Computed values

compound  space group  case  method  remark  result  observed
monoclinic ScWO₄  No. 14  -  r2SCAN+U  -  magnetization M 0.00 μB per atom  -
monoclinic Cu₃Mo₂Cl₉  No. 8  -  r2SCAN  -  magnetization M 0.00 μB per atom  -
tetragonal Tl₂CdSnSe₄  No. 121  start: r²SCAN  GW (G0W0 from r2SCAN)  -  calculated VBM–CBM gap 1.54 eV  band gap = 1.32 eV (300 K, optical absorption)
orthorhombic YPb  No. 62  -  r2SCAN  -  ΔH_f -0.65 eV per atom  -
BaYAgSe3  Cmcm  -  HSEsol  -  magnetization M 0.00 μB per atom  -
orthorhombic YbIrB₄  No. 65  -  r2SCAN  -  bulk elastic modulus 227 GPa  -
monoclinic Ba₄Ni₃O₉  No. 5  -  r2SCAN+U  the magnetic order is undecided  magnetization M 0.12 μB per atom  -
CsCrCl3  I4/mcm  -  r2SCAN+U  -  ΔH_f -1.77 eV per atom  -
SrSi  Immm  -  r2SCAN  -  atomic volume 28.0 Å^3/atom  SrSi (Cmcm): volume = 27.64 Å³/atom (diffraction)
LiCo2BO4  I-42m  -  r2SCAN  -  magnetization M 0.00 μB per atom  -
monoclinic BiSnBr₂  No. 11  gap: HSE06, wavelength: 589, thickness: 500  r2SCAN+rVV10  -  calculated Kane energy E_P of the lowest direct interband transition 0.63 eV  -
triclinic dinitrogen tetroxide  No. 2  -  r2SCAN+rVV10  -  atomic volume 12.4 Å^3/atom  N2O4 (P21/c): volume = 13.54 Å³/atom (228 K, diffraction)
orthorhombic LaAl  No. 63  -  PBE  -  atomic volume 29.5 Å^3/atom  -
triclinic Na₂SnGe₂O₇  No. 2  -  r2SCAN  -  atomic volume 12.9 Å^3/atom  -
grattarolaite (Fe₃O₃(PO₄))  -  -  r2SCAN+U+rVV10  -  atomic volume 11.5 Å^3/atom  volume = 11.54 Å³/atom (diffraction)
orthorhombic Lu₂Ni₃  No. 64  -  r2SCAN  -  calculated VBM–CBM gap 0.00 eV  -
Mn4FeIr  P4/mmm  -  r2SCAN  -  crystal density 9.58 g/cc; ΔE vs. competing phases 39 meV per atom; energy of cohesion 4.32 eV per atom; DOS at the Fermi level 0.48 per eV per atom  -
hexagonal Mn₃Co₃BP₂  No. 189  -  r2SCAN  -  ΔH_f -0.51 eV per atom  -
tetragonal hafnium germanate  No. 88  -  r2SCANh  -  ΔH_f -2.85 eV per atom  -
rhombohedral KInBr₂  No. 166  -  r2SCAN+rVV10  -  crystal density 3.68 g/cc; ΔE vs. competing phases 46 meV per atom; energy of cohesion 2.95 eV per atom  -
cubic Rb₂HfI₆  No. 225  -  r2SCAN+rVV10  -  bulk elastic modulus 15 GPa  -
hexagonal HfNbNi₆  No. 187  -  r2SCAN  -  crystal density 10.52 g/cc; ΔE vs. competing phases 16 meV per atom; energy of cohesion 5.46 eV per atom; DOS at the Fermi level 0.52 per eV per atom  -
monoclinic europium oxyhydroxide  -  -  r2SCAN  -  ΔH_f -2.40 eV per atom  -
rhombohedral InSnGeTe  No. 166  -  r2SCAN+rVV10  -  crystal density 5.61 g/cc; ΔE vs. competing phases 13 meV per atom; energy of cohesion 3.38 eV per atom  -